[HSE06] triclinic Hg11O4I2BrCl in P1, triclinic: calculated smallest direct gap = 2.21 eV, calculated electronic band gap Eg with SOC included = 1.98 eV
[r2SCAN] tetragonal AlZn3CuPt9Ni2 in P4/mmm, tetragonal, (101) surface plane (remark: on the NiPt5ZnAl side of (101), O next to Al, H to Pt): r2SCAN activation energy for dissociation of adsorbed H2O = 0.53 eV, energy of the H2O dissociation transition state with the r2SCAN functional = -0.17 eV
[LDA] tetragonal Pd2Ta in I4/mmm, tetragonal: volume = 15.2 Å3/atom; vs measured: Pd2Ta (Immm): volume = 15.36 Å³/atom (diffraction)
[r²SCAN+rVV10] tetragonal cesium tetrafluoroaluminate (CsAlF4) in P4/mbm, tetragonal: formation energy from the elements = -3.70 eV atom⁻¹
[r²SCAN+rVV10] trigonal HfCu2I6 in P-3, trigonal, (0001) surface plane: ionization energy = 5.59 eV
[r2SCAN] triclinic Ta3HfIn3Ba5O18 in P-1, triclinic: shear modulus = 89 GPa, modulus of elasticity = 227 GPa
[r²SCAN+rVV10] orthorhombic Ta5BiAg5LiK4Cs8Te24 in F222, orthorhombic: mass per unit volume = 5.29 g cm⁻³, cohesive energy = 3.50 eV atom⁻¹
[r2SCAN] tetragonal TaTiC2 in P4/mmm, tetragonal, interstitial H (H_i): binding energy for single-H insertion = -1.48 eV, effective volume of one added hydrogen atom = 2.9 Å³, net spin moment change of the simulation cell after inserting one hydrogen atom = 0.00 Bohr magnetons
[a fit to the RPA's screening (on r²SCAN's bands)] tetragonal ordered Mg0.5Zn0.5O in P4/mmm, tetragonal: inverse screening length = 1.47 Å⁻¹
[r²SCAN+U] Ca2Nd2FeNb3O14 in P2/c (remark: 4f moments left out): net magnetic moment μ = 0.00 μB/atom
[PBEsol] hexagonal titanium monoxide (TiO) in P-62m, hexagonal: shear modulus = 145 GPa, modulus of elasticity = 362 GPa
[r2SCAN] orthorhombic CuNi2P2 in Cmcm, orthorhombic: formation energy from the elements = -0.29 eV atom⁻¹
[r2SCAN] full-Heusler TiRu2Ge: net magnetic moment μ = 0.00 μB/atom
[HSEsol] orthorhombic BWO in Pca2_1, orthorhombic: formation energy from the elements = -1.71 eV atom⁻¹; vs measured: formation enthalpy = -1441 kJ/mol (oxide-melt solution calorimetry)
[r2SCAN] SrIrO3 in Cmmm: mass per unit volume = 8.87 g cm⁻³, cohesive energy = 5.25 eV atom⁻¹, DOS(EF) = 0.35 per eV per atom
[the study of a defect (r²SCAN, along one configuration coordinate)] hexagonal Pb3LiSiSe4Br3 in P6_3, hexagonal, substitutional As impurity at the Se site (As_Se): defect Huang-Rhys factor S = 16.7
[HSE06] monoclinic NaK2SbO4 in P2/c, monoclinic: calculated smallest direct gap = 4.06 eV
[vdW-DF3-opt2] rhombohedral InSbO3 in R-3, rhombohedral: volume = 16.8 Å3/atom
[r2SCAN] cubic Nb4Sc4Ba7RbO24 in P-43m, cubic: mass per unit volume = 5.88 g cm⁻³, decomposition energy ΔEd (compound minus competing phases) = 23 meV per atom, cohesive energy = 6.42 eV atom⁻¹, DOS(EF) = 0.37 per eV per atom
[HSE06+D3] monoclinic AlAsS4 in P2_1/c, monoclinic: formation energy from the elements = -0.49 eV atom⁻¹
[r2SCAN] cubic Cu2P in Fm-3m, cubic, (111) surface plane: electron work function = 4.90 eV
[r²SCAN+rVV10] CsCl-type tin(II) telluride, (210) surface plane (remark: perhaps lowered by a distortion): E_surf = 0.17 J m-2
[r2SCAN] Cr5B4 in Immm, (101) surface: E_surf = 2.77 J m-2
[the study of a defect (r²SCAN+rVV10, against HSE06's band edges, with one trapped carrier's self-interaction removed)] monoclinic SbO2F in P2_1/c, monoclinic, substitutional Ge impurity at the Sb site (Ge_Sb): formation energy of the defect with the Fermi level at mid-gap, under growth conditions that favour it = 2.34 eV
[r2SCAN] orthorhombic AlHf9Si4 in Fmmm, orthorhombic, (001) surface plane: E_surf = 1.93 J m-2
[r2SCAN] olivine-type LuNaSiO4, (110) surface plane: E_surf = 1.19 J m-2
[HSE06] trigonal zinc(II) oxide (ZnO) in P31m, trigonal: mass per unit volume = 5.33 g cm⁻³, decomposition energy ΔEd (compound minus competing phases) = 71 meV per atom; vs measured: ZnO (P63mc): density = 5.6 g/cm³ (pigment)
[r2SCAN] trigonal Cu4Pt6Ir5 in P3m1, trigonal: net magnetic moment μ = 0.00 μB/atom
[r2SCAN] perovskite calcium iridate: K0 = 194 GPa; vs measured: bulk modulus = 198 GPa (single crystal, single-crystal compression to 8 GPa)
[r2SCAN] cubic SnPt6Zr in Fm-3m, cubic, (311) surface plane: E_surf = 1.94 J m-2
[r2SCAN] rhombohedral Pd2La2Ca in R-3, rhombohedral: shear modulus = 15 GPa, modulus of elasticity = 41 GPa
[r2SCAN] orthorhombic Re2Sc3Si3 in Cmcm, orthorhombic: formation energy from the elements = -0.66 eV atom⁻¹